Calculated properties

BLYP gives CsCl-type CsBr in Pm-3m (remark: without LO-TO splitting) a maximum zone-center phonon frequency (no LO-TO splitting) of 44 cm^-1. In experiments on CsBr (Pm-3m), the highest zone-centre phonon is 76.39 cm⁻¹ (measured phonon dispersion).

r2SCAN0 predicts that InTe-II (remark: without LO-TO splitting) has a maximum zone-center phonon frequency (no LO-TO splitting) of 80 cm^-1.